{"formula": "tetragonal nickel hafnium germanide (Ni2HfGe2)", "sg": "I4/mmm", "xc": "r2SCAN", "density of states within about 0.2 eV of the Fermi level [states/eV per atom]": 0.512}
{"formula": "tetragonal Ta2Si (ditantalum silicide)", "sg": "I4/mcm", "case": "-1.6% uniaxial strain along [100]", "xc": "HSE06", "density of states within about 0.2 eV of the Fermi level [states/eV per atom]": 0.378, "energy relative to the unstrained cell [meV/atom]": 3.391, "uniaxial stress, positive in tension [GPa]": -4.051}
{"formula": "hexagonal intermetallic MnNi5", "sg": "P-62m", "case": "-2.25% biaxial strain in the (0001) plane", "xc": "HSE12s", "density of states within about 0.2 eV of the Fermi level [states/eV per atom]": 0.324, "spin polarisation near the Fermi level [%]": -36.31, "largest spin moment on one atom [μB]": 4.302}
{"formula": "tetragonal intermetallic Lu2Pt2In", "sg": "P4/mbm", "case": "on the lattice of Y2Pt2In", "xc": "PBEsol", "remark": "doubtful", "density of states within about 0.2 eV of the Fermi level [states/eV per atom]": 0.546}
{"formula": "Ti5MoCo4", "sg": "P4/mmm", "case": "+0.75% biaxial strain in the (001) plane", "xc": "r2SCAN", "density of states within about 0.2 eV of the Fermi level [states/eV per atom]": 0.980, "energy relative to the unstrained cell [meV/atom]": 1.327, "mean in-plane stress, positive in tension [GPa]": 2.740}
{"formula": "orthorhombic FI5Zr2", "sg": "Amm2", "xc": "rVV10", "density of states within about 0.2 eV of the Fermi level [states/eV per atom]": 0.240, "shear modulus (Hill average) [GPa]": 8.33, "Young's modulus (Hill average) [GPa]": 20.99, "Poisson's ratio (Hill average)": 0.260}
{"formula": "orthorhombic nickel telluride (Ni3Te2)", "sg": "Cmcm", "xc": "BEEF-vdW", "density of states within about 0.2 eV of the Fermi level [states/eV per atom]": 0.738}
{"formula": "tetragonal intermetallic NbCu", "sg": "P4/nmm", "xc": "SCAN", "density of states within about 0.2 eV of the Fermi level [states/eV per atom]": 0.959, "mean Fermi velocity [10⁵ m/s]": 2.875}
{"formula": "tetragonal vanadium cobalt germanide (VCoGe2)", "sg": "P4/nmm", "case": "+1% biaxial strain in the (001) plane", "xc": "HISS", "density of states within about 0.2 eV of the Fermi level [states/eV per atom]": 0.227}
{"formula": "trigonal intermetallic Nb2Re7", "sg": "P-3m1", "case": "on the lattice of V2Re7", "xc": "r2SCAN", "density of states within about 0.2 eV of the Fermi level [states/eV per atom]": 0.735}
{"formula": "γ′-trinickel aluminide", "xc": "HSE06", "density of states within about 0.2 eV of the Fermi level [states/eV per atom]": 0.212, "spin polarisation near the Fermi level [%]": 18.12, "largest spin moment on one atom [μB]": 0.556, "lab value": "ordered moment 0.075 μB (cubic Cu3Au type (L1_2), for Ni, magnetisation)"}
{"formula": "trigonal titanium molybdenum rhenium sulfide (TiMoReS6)", "sg": "P3m1", "case": "at 1 GPa", "xc": "HSE06", "density of states within about 0.2 eV of the Fermi level [states/eV per atom]": 0.224, "spin polarisation near the Fermi level [%]": 62.70, "largest spin moment on one atom [μB]": 0.424}
{"formula": "monoclinic tantalum telluride (Ta2Te3)", "sg": "C2/m", "case": "+0.5% biaxial strain in the (001) plane", "xc": "rev-vdW-DF2", "density of states within about 0.2 eV of the Fermi level [states/eV per atom]": 0.458, "energy relative to the unstrained cell [meV/atom]": 0.289, "mean in-plane stress, positive in tension [GPa]": 0.420}
{"formula": "Rb2CuNiF6", "sg": "Fm-3m", "xc": "r2SCAN", "density of states within about 0.2 eV of the Fermi level [states/eV per atom]": 0.612, "spin polarisation near the Fermi level [%]": -42.34, "largest spin moment on one atom [μB]": 1.619}
{"formula": "rhombohedral GeNi3PdSi3", "sg": "R3", "case": "+2% uniaxial strain along [11-20], other dimensions held", "xc": "r2SCAN", "density of states within about 0.2 eV of the Fermi level [states/eV per atom]": 0.342, "energy relative to the unstrained cell [meV/atom]": 3.344, "uniaxial stress, positive in tension [GPa]": 4.213}
{"formula": "YIrGe2", "sg": "Cmcm", "case": "at 9 GPa", "xc": "HSEsol", "density of states within about 0.2 eV of the Fermi level [states/eV per atom]": 0.327}
{"formula": "rhombohedral cobalt scandium oxide (CoSc2O)", "sg": "R-3m", "case": "-1% uniaxial strain along [0001]", "xc": "PBEsol", "density of states within about 0.2 eV of the Fermi level [states/eV per atom]": 0.669, "mean Fermi velocity [10⁵ m/s]": 3.208, "energy relative to the unstrained cell [meV/atom]": 0.714, "uniaxial stress, positive in tension [GPa]": -2.087}
{"formula": "monoclinic intermetallic IrNiCu2", "sg": "C2/m", "case": "+2% biaxial strain in the (100) plane, other dimensions held", "xc": "r2SCAN", "density of states within about 0.2 eV of the Fermi level [states/eV per atom]": 0.987, "mean Fermi velocity [10⁵ m/s]": 2.834, "mean in-plane stress, positive in tension [GPa]": 10.01}
{"formula": "trigonal intermetallic Hf2PdNi3Al2", "sg": "P3m1", "case": "-1.5% uniaxial strain along [11-20], other dimensions held", "xc": "vdW-DF2", "density of states within about 0.2 eV of the Fermi level [states/eV per atom]": 0.605}
{"formula": "tetragonal intermetallic Nb4W5", "sg": "I4/mmm", "xc": "vdW-DF2", "density of states within about 0.2 eV of the Fermi level [states/eV per atom]": 0.572}
{"formula": "rhombohedral intermetallic Ru3AlCo3", "sg": "R3m", "case": "-3.6% uniaxial strain along [0001]", "xc": "PBEsol", "remark": "not the ground state", "density of states within about 0.2 eV of the Fermi level [states/eV per atom]": 1.253, "spin polarisation near the Fermi level [%]": -16.56, "largest spin moment on one atom [μB]": 1.523, "energy relative to the unstrained cell [meV/atom]": 22.65, "uniaxial stress, positive in tension [GPa]": -16.31}
{"formula": "tetragonal intermetallic YScSn6", "sg": "P4/mmm", "xc": "N12", "density of states within about 0.2 eV of the Fermi level [states/eV per atom]": 0.597}
{"formula": "tetragonal intermetallic Ti4MoCu3", "sg": "P4/mmm", "xc": "r2SCAN", "density of states within about 0.2 eV of the Fermi level [states/eV per atom]": 0.784, "spin polarisation near the Fermi level [%]": 0.38, "largest spin moment on one atom [μB]": 0.758}
{"formula": "hexagonal intermetallic FeCo4Pt", "sg": "P6/mmm", "xc": "r2SCAN", "density of states within about 0.2 eV of the Fermi level [states/eV per atom]": 0.720, "spin polarisation near the Fermi level [%]": -64.52, "largest spin moment on one atom [μB]": 3.068, "orbital moment of the most magnetic element [μB]": 0.054}
{"formula": "Nb2TiN3", "sg": "Immm", "xc": "r2SCAN+D3(BJ)", "density of states within about 0.2 eV of the Fermi level [states/eV per atom]": 0.411}
{"formula": "orthorhombic lithium silver antimonide (Li2AgSb)", "sg": "Amm2", "case": "on the lattice of In2AgSb", "xc": "MS-PBEl", "density of states within about 0.2 eV of the Fermi level [states/eV per atom]": 0.290, "mean Fermi velocity [10⁵ m/s]": 4.810}
{"formula": "CrCo5", "sg": "Cmmm", "xc": "LDA", "density of states within about 0.2 eV of the Fermi level [states/eV per atom]": 1.535, "largest spin moment on one atom [μB]": 0.003}
{"formula": "cubic intermetallic HfRhAgSn", "sg": "F-43m", "case": "on the lattice of TiRhAgSn", "xc": "PBEsol", "density of states within about 0.2 eV of the Fermi level [states/eV per atom]": 0.264, "mean Fermi velocity [10⁵ m/s]": 3.123, "elastic constant C11 [GPa]": 207.9, "elastic constant C12 [GPa]": 223.8, "elastic constant C44 [GPa]": 89.38}
{"formula": "CdGeTe", "sg": "P3m1", "xc": "MS-PBEl", "density of states within about 0.2 eV of the Fermi level [states/eV per atom]": 0.368, "mean Fermi velocity [10⁵ m/s]": 7.364}
{"formula": "tetragonal intermetallic TiNb2Sn", "sg": "P42/mmc", "xc": "HSE06", "density of states within about 0.2 eV of the Fermi level [states/eV per atom]": 0.807}
{"formula": "trigonal intermetallic La3In2Ga", "sg": "P-3m1", "case": "+1.6% biaxial strain in the (11-20) plane", "xc": "LDA", "density of states within about 0.2 eV of the Fermi level [states/eV per atom]": 0.664}
{"formula": "orthorhombic intermetallic ZrPt2", "sg": "Immm", "xc": "r2SCAN", "density of states within about 0.2 eV of the Fermi level [states/eV per atom]": 0.502, "mean Fermi velocity [10⁵ m/s]": 4.125}